Computed values

* Ba2SH2 (P-3m1): WC atomic volume 24.8 Å³/atom
* cubic cesium manganese bromide (Cs2MnBr6) (Fm-3m): PET-OMat-S (machine-learned potential) atomic volume 37.0 Å³/atom
* monoclinic indium niobium oxide (InNbO4) (C2): DFT-PBEsol atomic volume 12.1 Å³/atom [measured: InNbO4 (P2/c): volume 11.96 Å³/atom (diffraction)]
* Nb5Ru6Pt (Immm): SevenNet-0 (machine-learned potential) atomic volume 15.9 Å³/atom
* monoclinic intermetallic Ta2NbMo8 (C2/m): DFT-PBEsol atomic volume 15.9 Å³/atom
* monoclinic intermetallic Mg8Rh3Au (C2/m): DFT-PBEsol atomic volume 17.3 Å³/atom
* hexagonal intermetallic DyZnAl (P-62m): DFT-PBEsol atomic volume 19.7 Å³/atom
* monoclinic AlAs4BiIn4 (Cm): r2SCAN-L atomic volume 29.5 Å³/atom
* tetragonal calcium palladium germanide (CaPd4Ge2) (P42/mnm): DFT-r2SCAN atomic volume 17.2 Å³/atom
* tetragonal ordered Hf0.2Zr0.8C (I4/mmm): PET-OMat-S (machine-learned potential) atomic volume 13.0 Å³/atom
* cubic ordered Mg0.75Hg0.25Te (P-43m): DFT-PBEsol atomic volume 33.7 Å³/atom
* monoclinic barium selenide (Ba6Se5) (C2/m): PET-OMAD-S (machine-learned potential) atomic volume 37.9 Å³/atom
* monoclinic AlGaN10Sc6Y2 (C2): DFT-r2SCAN atomic volume 11.7 Å³/atom
* cubic Hf3Mn4Ru4Ti4Zr (P-43m): MACE-MPA-0 (machine-learned potential) atomic volume 15.4 Å³/atom
* AgAu3Sn4Sb4 (P-43m): DFT-PBEsol atomic volume 25.4 Å³/atom
* monoclinic Al4GaP4Sb (C2): DFT-PBEsol atomic volume 21.9 Å³/atom
* tetragonal BH4K (P42/nmc): DFT-r2SCAN atomic volume 12.0 Å³/atom [measured: volume 12.01 Å³/atom (diffraction)]
* monoclinic Ag2S5Sb2Se (Cm): PET-OMat-S (machine-learned potential) atomic volume 25.6 Å³/atom
* monoclinic Ag2HgS3SnTe (Cm): DFT-PBEsol atomic volume 25.8 Å³/atom
* Cs2H4AsPO8 (C2): DFT-r2SCAN atomic volume 15.3 Å³/atom
* triclinic Br3I3IrLi2 (P1): vdW-DF2 atomic volume 31.1 Å³/atom
* monoclinic ordered InP0.8Sb0.2 (Cm): DFT-HSE06 atomic volume 27.3 Å³/atom
* monoclinic intermetallic PdPt5Sn8 (P2/m): MACE-MPA-0 (machine-learned potential) atomic volume 21.9 Å³/atom
* monoclinic scandium vanadium iron oxide (Sc2VFeO6) (P21/c): DFT-r2SCAN atomic volume 10.3 Å³/atom
* orthorhombic Al2As3In2P (Cmm2): HSE12 atomic volume 24.6 Å³/atom
* hexagonal intermetallic FeGa2Al6 (P-62m): DFT-PBEsol atomic volume 15.4 Å³/atom
* tetragonal intermetallic W4Pt5Cu (P4/mmm): DFT-PBEsol atomic volume 14.7 Å³/atom
* Ti2GaN (R3m): PET-OMat-S (machine-learned potential) atomic volume 13.2 Å³/atom
* monoclinic Bi4O10SiSn (Cm): DFT-r2SCAN atomic volume 15.1 Å³/atom
* monoclinic Al4CoNiPt4Ti2 (Cm): EAM (force field) atomic volume 14.9 Å³/atom
* orthorhombic Cd3Mg2STe4 (Imm2): DFT-r2SCAN atomic volume 32.2 Å³/atom
* orthorhombic ordered Mg0.5Hg0.5S (Pna21): DFT-r2SCAN atomic volume 24.3 Å³/atom